r2SCAN+D3(BJ) run on brucite MgH₂O₂, external pressure of 1.5 GPa finished: ΔV/V0 = -2.296 %
PBE run on lanthanum nickel germanide (LaNi₂Ge₂) (I4/mmm, No. 139) finished: atomic volume = 17.6 Å^3/atom
GW (G₀W₀@PBEsol) run on wurtzite ZnS finished: calculated electronic band gap = 3.42 eV; vs experiment: band gap = 3.91 eV (2H, 2 K, gap at Gamma)
PBEsol run on wurtzite BeTe finished: frequency of the lowest Γ-point optical mode (negative values denote imaginary frequencies) = 65.33 cm⁻¹, average lattice thermal conductivity at 300 K = 68.10 W/(m K), lattice contribution to the thermal conductivity normal to the c axis at 300 K = 69.76 W/(m K), phonon thermal conductivity along the c-axis at 300 K = 64.79 W/(m K), mean κ_lat of the monoisotopic crystal at T = 300 K = 132.1 W/(m K)
PBE run on W (Im-3m) finished: Hill shear modulus = 144.6 GPa, Young's modulus (Voigt–Reuss–Hill average) = 375.9 GPa, C11 = 527.6 GPa, C12 = 206.2 GPa, C44 = 134.7 GPa, highest phonon frequency at q = 0 for the cell used in the calculation = 174.7 cm⁻¹; vs experiment: shear modulus = 160 GPa (bcc, polycrystal), Young's modulus = 410 GPa (wire), C11 = 522.39 GPa (cubic, single crystal, 297 K), C12 = 204.37 GPa (cubic, single crystal, 297 K), C44 = 151.4 GPa (bcc, single crystal, 298 K)
LDA run on ordered Ga₀.₇₅Al₀.₂₅Sb (P4̄3m, No. 215) (remark: doubtful) finished: electron band mass = 0.03 m_0
PBEsol+D3 run on half-Heusler LiZnAs (F4̄3m, No. 216), external pressure of 16 GPa finished: atomic volume = 14.0 Å^3/atom
B3PW91 run on rock-salt BaSe (Fm-3m), at 8 GPa finished: calculated minimum direct band gap = 3.009 eV; vs experiment: BaSe (NaCl structure, Fm-3m) at ambient pressure: smallest direct gap = 3.66 eV (2 K, at X)
PET-OMat-S (machine-learned potential) run on WMoC (P3m1) finished: C44 = 127.2 GPa, Voigt-Reuss-Hill Poisson ratio ν_VRH = 0.286, polycrystalline P-wave velocity = 6.029 km s⁻¹, transverse sound velocity vt of the polycrystalline aggregate = 3.302 km s⁻¹, Debye temperature from elastic wave velocities = 470.6 K
PBEsol run on NaCl-type CdS finished: Hill shear modulus = 38.33 GPa, Young's modulus (Voigt–Reuss–Hill average) = 99.87 GPa, relative energy vs. the wurtzite polymorph = 84.77 meV/atom, Voigt-Reuss-Hill Poisson ratio ν_VRH = 0.303, polycrystalline P-wave velocity = 4.723 km s⁻¹, transverse sound velocity vt of the polycrystalline aggregate = 2.512 km s⁻¹; vs experiment: CdS (P63mc): Poisson's ratio = 0.364 (isotropic average of measured elastic constants), longitudinal speed of sound = 4.5 km/s (single crystal, 300 K, piezoelectrically active mode); CdS (hexagonal, P63mc): shear modulus = 15 GPa (293 K, polycrystal average from single-crystal data), Young's modulus = 42 GPa (polycrystal, 293 K); CdS (wurtzite, P63mc): transverse speed of sound = 1.84 km/s
PBEsol run on B11 TiAg (P4/nmm) finished: density of states N(E) averaged over approximately EF ± 0.2 eV = 0.458 states/eV per atom, average Fermi velocity = 3.985 10⁵ m/s, direction-averaged Drude plasma frequency = 4.310 eV, basal-plane Drude plasma energy ħω_p = 4.678 eV, Drude plasma frequency for light polarized along c = 3.457 eV, directionally averaged resistivity–mean free path product = 17.55 10⁻¹⁶ Ω m²
HSE06@PBE run on potassium sulfide (K₂S) (Fm3̄m, No. 225) finished: calculated minimum direct band gap = 3.563 eV
PET-OMAD-S (machine-learned potential) run on Y-Ag-Ir compound Y₃AgIr₂ (P3̄m1, No. 164) finished: K0 = 112 GPa
PBEsol run on PdSe (P63/mmc) finished: phonon-limited basal-plane resistivity at 300 K = 46.38 μΩ-cm, phonon-limited resistivity along the c axis at 300 K = 27.11 μΩ-cm, λe-ph = 0.848, electron mean free path (EMFP) at 300 K = 4.208 nm
PBEsol run on scandium gold carbide (ScAuC) (P6₃mc, No. 186) finished: E_form = 0.08 eV atom⁻¹
WC run on Na (Im-3m), at 8 GPa finished: atomic volume = 23.4 Å^3/atom; vs experiment: Na (Im-3m) at ambient pressure: volume = 37.71 Å³/atom (5 K, diffraction)